Computed values

a test of r²SCAN's magnetic order (no splitting calculated) predicts that pyrochlore Lu$_{2}$Ru$_{2}$O$_{7}$ has a mean altermagnetic spin-splitting energy calculated with the HSE06 hybrid functional of 0.000 eV. DFT (PBE) predicts that CsBaBi (space group Pnma, No. 62) has a calculated VBM–CBM gap of 0.69 eV. DFT (r2SCAN) predicts that Ba$_{5}$Ca$_{2}$Th$_{2}$O$_{11}$ (space group I4/mmm, No. 139) has a ρ of 6.41 g/cc, a decomposition energy (negative if stable) of 98 meV per atom and an E$_{coh}$ of 6.07 eV/atom. DFT (r2SCAN) gives LuPdGe2 (space group Immm) a bulk modulus K of 111 GPa. HSEsol gives Ba3SiTeS4 (space group I4/mcm) a magnetic moment of 0.00 Bohr magnetons per atom. DFT (r2SCAN) gives T2-phase Ta$_{5}$GeB$_{2}$ a calculated VBM–CBM gap of 0.00 eV. r²SCAN+rVV10 predicts that Tl$_{4}$SnSe$_{3}$S (space group Cc, No. 9) has a ρ of 7.38 g/cc, a decomposition energy (negative if stable) of 10 meV per atom and an E$_{coh}$ of 3.15 eV/atom. DFT (PBE) gives HoB$_{2}$C (space group Pbam, No. 55) (remark: 4f levels left out) a calculated VBM–CBM gap of 0.00 eV. a learned potential, on a structure that the potential relaxed and DFT didn't predicts that LiGdO2 (space group Cmc21) has an equilibrium volume V$_{0}$ from ML force field relaxation only (no DFT relaxation) of 11.11 Å^3/atom, a MLIP formation energy (MLIP-relaxed structure, no DFT relaxation) of -3.123 eV/atom and an energy relative to competing phases from a machine-learning potential, on a geometry optimized with the potential but not with DFT of 42 meV per atom. DFT (r2SCAN) predicts that Ba$_{4}$Ta$_{2}$O$_{9}$ (space group P$\bar{3}$m1, No. 164) has an average volume per atom of 16.8 Å^3/atom. When Ba4Ta2O9 (P63/m) is measured, the volume is 17.83 Å³/atom (diffraction). DFT (r2SCAN) gives KCuF$_{4}$ (space group C2/m, No. 12) an energy by which FM order is favored over the best competing order of -306 meV per magnetic atom. DFT (r2SCAN) gives RuIrZn$_{2}$ (space group R$\bar{3}$m, No. 166) an average volume per atom of 13.8 Å^3/atom. DFT (r2SCAN) predicts that SrHgO$_{2}$ (space group R$\bar{3}$m, No. 166) has a decomposition energy (negative if stable) of -161 meV per atom. DFT (PBE) gives Sb2B4O9 (space group P1) an average volume per atom of 32.6 Å^3/atom. DFT (r2SCAN) predicts that Co$_{3}$Ni$_{2}$Pt (space group P$\bar{6}$2m, No. 189) has a formation energy from the elements of -0.04 eV/atom. DFT (PBE) gives Rh2Pt6B (space group Fm-3m) a magnetic moment of 0.00 Bohr magnetons per atom. HSE06+D3 predicts that CoO (space group P6$_{3}$/mmc, No. 194) has a magnetic moment of 0.00 Bohr magnetons per atom. r²SCAN+rVV10 gives Cs$_{2}$ZnCl$_{2}$F$_{2}$ (space group I4/mmm, No. 139) a ρ of 4.33 g/cc, a decomposition energy (negative if stable) of 98 meV per atom and an E$_{coh}$ of 3.47 eV/atom. DFT (r2SCAN) gives Hg$_{3}$AlF$_{6}$ (space group R$\bar{3}$m, No. 166) a formation energy from the elements of -2.24 eV/atom. DFT (r2SCAN) gives MnOs(CN)$_{2}$ (space group R$\bar{3}$m, No. 166) a maximum local magnetic moment of 3.83 Bohr magnetons, a magnetization of 0.00 T, an absolute DOS spin polarization at E$_{F}$ of 0.0 % and an energy by which FM order is favored over the best competing order of -79 meV per magnetic atom. r²SCAN+U predicts that FrCoFeO4 (space group F-43m) has an average volume per atom of 20.5 Å^3/atom. DFT (r2SCAN) predicts that LiCrTc$_{2}$O$_{6}$ (space group R3, No. 146) has a maximum local magnetic moment of 2.38 Bohr magnetons, a magnetization of 0.34 T and an energy by which FM order is favored over the best competing order of -113.3 meV per magnetic atom. DFT (r2SCAN) gives V$_{4}$Zn$_{2}$O (space group P4/mmm, No. 123) a magnetic moment of 0.00 Bohr magnetons per atom. DFT (PBE) predicts that Pb2YF7 (space group Immm) has a calculated min. direct gap of 4.44 eV. DFT (r2SCAN) gives Li3SrTaO5 (space group P-1) a calculated VBM–CBM gap of 4.80 eV. DFT (r2SCAN) gives thortveitite-type Cd$_{2}$As$_{2}$O$_{7}$ a formation energy from the elements of -1.41 eV/atom. DFT (r2SCAN) gives EuSc3O5 (space group Cmcm) a maximum local magnetic moment of 6.62 Bohr magnetons, a magnetization of 0.00 T, an absolute DOS spin polarization at E$_{F}$ of 0.0 % and an energy by which FM order is favored over the best competing order of -2 meV per magnetic atom. DFT (r2SCAN) gives WMo$_{2}$Co$_{3}$P$_{3}$ (space group Amm2, No. 38) a maximum local magnetic moment of 0.24 Bohr magnetons, a magnetization of 0.06 T, an absolute DOS spin polarization at E$_{F}$ of 20 % and an energy by which FM order is favored over the best competing order of 1 meV per magnetic atom. DFT (r2SCAN) predicts that RbFe$_{2}$SeS$_{2}$ (space group Cmcm, No. 63) has an average volume per atom of 25.2 Å^3/atom. DFT (r2SCAN) gives NiRhO$_{4}$ (space group P2/m, No. 10) a formation energy from the elements of -0.88 eV/atom. r²SCAN+U predicts that CsFeMoF$_{6}$ (space group C2, No. 5) has a maximum local magnetic moment of 3.40 Bohr magnetons, a magnetization of 0.00 T and an energy by which FM order is favored over the best competing order of -15 meV per magnetic atom. r²SCAN+U gives Cs$_{3}$MnSiO$_{5}$ (space group Pmc2$_{1}$, No. 26) a ρ of 4.31 g/cc and a decomposition energy (negative if stable) of 71 meV per atom.